Ag2AlGaSe4 [#39] | r2SCAN (remark: doubtful: it includes the strain energy of another functional's geometry) | enthalpy of formation: -0.58 eV per atom
CMnP [#25] | revTPSS | magnetic moment per atom: 1.01 μ_B/atom
Mo2ReS8Ta [#10], at 3 GPa | r2SCAN+D3(BJ) | electronic DOS in a window of about ±0.4 eV centered on the Fermi energy: 0.506 states/eV per atom
CdO6Ti2Zn [#146] | PW91 (remark: doubtful: it includes the strain energy of another functional's geometry) | enthalpy of formation: -2.40 eV per atom
VSn3S6Se2 [P2/m], +0.8% biaxial strain in the (001) plane | PBE+D3(BJ) | magnetic moment per atom: 0.06 μ_B/atom
chalcopyrite AgGaSe2 | HSE06@PBE | theoretical energy gap: 1.27 eV; vs experiment: band gap = 1.83 eV (chalcopyrite, 300 K)
BiO10TaV2 [#6] | PBE | a-axis lattice constant: 3.999 Å | b lattice parameter: 3.835 Å | c-axis length: 12.82 Å | ρ: 5.506 g cm⁻³ | mean NN distance: 1.836 Å | cell angle beta (conventional cell): 90.21 deg
Co3Fe2Mn [#123] | PET-OMat-S (machine-learned potential) | shear modulus (VRH average): 75.11 GPa | isotropic Young's modulus in the Voigt–Reuss–Hill (VRH) scheme: 190.5 GPa | stiffness matrix element C11: 277.4 GPa | stiffness matrix element C12: 27.58 GPa | stiffness matrix element C13: 108.6 GPa | stiffness matrix element C33: 187.8 GPa
HfO6Sr2Zr [#83] | PBEsol | minimum optical phonon frequency ω_min at the Γ point (imaginary modes negative): 35.73 cm⁻¹ | direction-averaged optical dielectric constant: 4.563 | n∞ (orientational average): 2.136 | extraordinary minus ordinary refractive index: 0.018
GdLuO3 [#156] | MACE-MPA-0 (machine-learned potential) (remark: without LO-TO splitting) | highest-frequency Γ mode without LO–TO splitting: 491 cm⁻¹
InGaN2 [P-4m2], +4.5% uniaxial strain along [001] | GW (G₀W₀@PBE) | theoretical energy gap: 0.70 eV; vs experiment: In0.5Ga0.5N (alloy, wurtzite, P63mc): band gap = 1.75 eV (film, 295 K, optical absorption)
OSYb2 [#123], (001) biaxial strain, ε = +2% | MACE-MPA-0+D3(BJ) (machine-learned potential) | average volume per atom: 18.0 Å^3/atom
Cs2PdI6 [I4/mmm] | MACE-MPA-0 (machine-learned potential) (remark: without LO-TO splitting) | highest-frequency Γ mode without LO–TO splitting: 196 cm⁻¹
ReRh2Si2Y [#65] | PET-OMat-S (machine-learned potential) | minimum optical phonon frequency ω_min at the Γ point (imaginary modes negative): 68.82 cm⁻¹
tetragonal PbTiO3 [P4mm], +2% biaxial strain in the (001) plane | PBE | directionally averaged hole effective mass (harmonic mean): 0.469 m₀
FePt9 [#187] | PBE | ρ: 19.51 g cm⁻³ | mean NN distance: 2.721 Å | a-axis lattice constant: 2.754 Å | c-axis length: 23.48 Å | mean bond length between the Pt site and its 12 nearest neighbours: 2.806 Å